Calculated properties

[r2SCAN meta-GGA] CaGeTe2 (Pm), Ga substituting for Ge, 1 in 8: lattice constant a = 4.530 Å, lattice constant b = 4.327 Å, lattice constant c = 6.366 Å, mean distance from the doped site to its 3 nearest neighbours = 2.845 Å, change in volume per atom = -0.243 %
[r2SCAN meta-GGA] In3Ga2N5 (Cm), S_N (site 2 of 5), 1 out of 15: lattice constant a = 5.952 Å, lattice constant b = 3.436 Å, lattice constant c = 14.36 Å, mean distance from the doped site to its 4 nearest neighbours = 2.482 Å, change in volume per atom = 4.271 %
[r2SCAN meta-GGA] WAs2 (tungsten diarsenide) (C2/m): lattice constant a = 9.076 Å, lattice constant b = 3.349 Å, lattice constant c = 7.712 Å [experiment: a = 9.085, b = 3.318, c = 7.69 Å (powder, X-ray diffraction, on the paper's own axes)]
[GGA-PBEsol] Zr2PdS6 (P-1): lattice constant a = 3.444 Å, lattice constant b = 5.669 Å, lattice constant c = 9.887 Å, density = 4.476 g/cm³, mean distance to the nearest neighbour = 2.316 Å, mean distance from Zr to its 7 nearest neighbours = 2.615 Å
[r2SCAN meta-GGA] Hg2Mo2O7 (P2/c), V substituting for Mo, 1 in 8 (remark: doubtful: the cells may differ in a second way, such as a distortion that only some of them made, so their differences needn't come from the stated change): lattice constant a = 5.953 Å, lattice constant b = 3.910 Å, lattice constant c = 14.25 Å, change in volume per atom = -4.122 %
[r2SCAN meta-GGA] Ti2SiGe3 (C222), Al_Si, 1 out of 6: lattice constant a = 4.980 Å, lattice constant b = 8.529 Å, lattice constant c = 8.728 Å, mean distance from the doped site to its 10 nearest neighbours = 2.769 Å, change in volume per atom = 0.608 %
[r2SCAN meta-GGA] VIrRh4 (Cmmm): lattice constant a = 3.796 Å, lattice constant b = 11.34 Å, lattice constant c = 3.800 Å, density = 13.30 g/cm³, mean distance to the nearest neighbour = 2.639 Å, mean distance from Ir to its 12 nearest neighbours = 2.657 Å
[r2SCAN meta-GGA] Ni4AgIn (F-43m), Au substituting for Ag, 1 in 4 (remark: not the ground state; doubtful): lattice constant a = 6.784 Å, mean distance from the doped site to its 16 nearest neighbours = 2.843 Å, change in volume per atom = -0.028 %
[r2SCAN meta-GGA] ScAuSnS2Se (Cmcm), Pb_Au, 1 out of 6: lattice constant a = 3.859 Å, lattice constant b = 14.21 Å, lattice constant c = 10.39 Å, mean distance from the doped site to its 2 nearest neighbours = 2.692 Å, change in volume per atom = 0.919 %
[r2SCAN meta-GGA] MgTiPt6 (P4/mmm): lattice constant a = 3.926 Å, lattice constant c = 7.818 Å
[r2SCAN meta-GGA] Zr2Fe3Si (P6_3/mmc): lattice constant a = 4.982 Å, lattice constant c = 8.164 Å, density = 7.154 g/cm³, mean distance to the nearest neighbour = 2.618 Å, shortest distance between two atoms = 2.452 Å
[r2SCAN meta-GGA] Si7C5Ge2 (Imm2), P_Ge, 1 out of 4: lattice constant a = 3.172 Å, lattice constant b = 23.82 Å, lattice constant c = 4.658 Å, mean distance from the doped site to its 4 nearest neighbours = 2.227 Å, change in volume per atom = -0.528 %
[r2SCAN meta-GGA] Ba2CuTeO6 (I4/mmm) (remark: doubtful: two programs disagree under PBEsol): lattice constant a = 5.601 Å, lattice constant c = 8.674 Å
[r2SCAN meta-GGA] NaLaNiWO6 (P2_1/m), Pb_Na, 1 out of 4: lattice constant a = 5.557 Å, lattice constant b = 5.520 Å, lattice constant c = 7.859 Å, mean distance from the doped site to its 7 nearest neighbours = 2.634 Å, change in volume per atom = 1.795 %
[r2SCAN meta-GGA] Ca2Pt3InAl4 (P-4m2): lattice constant a = 4.248 Å, lattice constant c = 10.84 Å
[r2SCAN meta-GGA] Ta6Al7 (R-3m): lattice constant a = 5.114 Å, lattice constant c = 27.64 Å, density = 10.14 g/cm³, mean distance to the nearest neighbour = 2.632 Å, shortest distance between two atoms = 2.526 Å
[HSE06 hybrid DFT] KFeO2 (I-42d), Rb substituting for K, 1 in 8: lattice constant a = 5.644 Å, lattice constant c = 8.077 Å, mean distance from the doped site to its 4 nearest neighbours = 2.804 Å, change in volume per atom = 0.933 %
[HSE06 hybrid DFT] KLaCdF6 (P-6): lattice constant a = 6.277 Å, lattice constant c = 3.776 Å, density = 5.213 g/cm³, mean distance to the nearest neighbour = 2.394 Å, mean distance from K to its 3 nearest neighbours = 2.503 Å
[r2SCAN meta-GGA] Mg2Sc3Ni3 (P63/mcm): lattice constant a = 7.688 Å, lattice constant c = 5.383 Å
[HSE06 hybrid DFT] RbVN2 (Fd-3m), Nb_V, doped with 6.25% niobium: lattice constant a = 8.243 Å, mean distance from the doped site to its 4 nearest neighbours = 1.893 Å, change in volume per atom = 1.451 %
[r2SCAN meta-GGA] Ga5NPAs3 (Imm2): lattice constant a = 3.824 Å, lattice constant b = 3.824 Å, lattice constant c = 26.74 Å
[r2SCAN meta-GGA] GaAl6NP6 (Cm), Cd_Al (site 2 of 6), 1 out of 18: lattice constant a = 16.39 Å, lattice constant b = 3.729 Å, lattice constant c = 9.289 Å, mean distance from the doped site to its 4 nearest neighbours = 2.508 Å, change in volume per atom = 0.723 %
[r2SCAN meta-GGA] gahnite (zinc aluminate), Ni_Al, 1 out of 16: lattice constant a = 8.085 Å, mean distance from the doped site to its 6 nearest neighbours = 1.964 Å, change in volume per atom = 0.232 %
[GGA-PBEsol] Heusler TaRu2Al (Fm-3m): lattice constant a = 6.123 Å, density = 11.86 g/cm³, mean distance to the nearest neighbour = 2.651 Å, mean distance from Ru to its 8 nearest neighbours = 2.651 Å [experiment: a = 6.13 Å (powder X-ray diffraction)]